Compound, Space group, System, Functional, Remark, Result, observed
Sn3N4 (tritin tetranitride), I-43d, -, TPSS, -, theoretical lowest direct band-gap energy E_dir 0.317 eV, "Sn3N4 (Fd-3m): band gap = 1.6 eV (powder, soft X-ray absorption and emission spectroscopy)"
Ag3LaSi2, P6/mmm, -, PET-MAD-S 1.6 (machine-learned potential), -, lowest zone-center optical phonon frequency (negative if imaginary) -57.72 cm⁻¹, -
WSiC2, P63mc, -, MACE-MPA-0 (machine-learned potential), without LO-TO splitting, highest phonon wavenumber at q = 0 (without LO–TO splitting) 698 cm⁻¹, -
CsTiCl3 (cesium trichlorotitanate(III)), P63/mmc, -, vdW-DF-cx, "doubtful: the k-mesh, or the interpolation on it, may be too coarse", max. atomic spin moment ms 0.982 μB, -
AlInSe3, R-3c, under 6 GPa pressure, DFT-PBE, -, a-axis length 6.654 Å; unit cell dimension c 16.88 Å; theoretical density 5.831 g/cm³; ⟨dNN⟩ 2.513 Å; shortest bond length from Al to its first coordination sphere 2.502 Å; d_max from Al to its first coordination shell 2.502 Å, -
Hg2AsI, R3m, -, PET-MAD-S 1.6 (machine-learned potential), -, formation enthalpy -0.2 eV/atom, -
Ta3Hf3C2N, P3, -, SevenNet-l3i5 (machine-learned potential), -, isotropic shear modulus μ (Hill approximation) 72.14 GPa; aggregate Young's modulus Y (VRH) 192.7 GPa; elastic constant C11 284.2 GPa; elastic constant C12 144.9 GPa; elastic constant C13 153.3 GPa; elastic constant C33 288.6 GPa, -
Ga2IrMn, P4/mmm, -, DFT-PBE, -, theoretical band gap Eg 0.0 eV, -
Bi2Se3, Pnma, "-4.5% biaxial strain in the (010) plane, other dimensions held", PBE+D3(BJ), -, ⟨dNN⟩ 2.810 Å; shortest bond length from Bi to its first coordination sphere 2.770 Å; d_max from Bi to its first coordination shell 3.212 Å, -
TlCuLi2As2, R3m, under 10 GPa pressure, DFT-PBE, -, cell volume per atom 17 Å³ per atom, -
Cu2InAlS4, I-4, -, DFT-PBEsol, -, theoretical band gap Eg 0.8 eV, -
ordered Hf0.25Zr0.75O2, P1, -3% (001) biaxial strain, MACE-MPA-0+D3(BJ) (machine-learned potential), -, cell volume per atom 12 Å³ per atom, -
TiZrSn2O6, Amm2, -, DFT-PBE, -, formation enthalpy -2.4 eV/atom, -
HfSiN2O, Cm, -, SCAN, doubtful: it includes the strain energy of another functional's geometry, formation enthalpy -2.0 eV/atom, -
Mn2OSe, R-3m, at 15 GPa, DFT-PBE, -, net magnetic moment μ 1.8 μ_B/atom, -
MnZrO3, R-3, on the lattice of MnTiO3, DFT-PBE, -, max. atomic spin moment ms 4.278 μB, -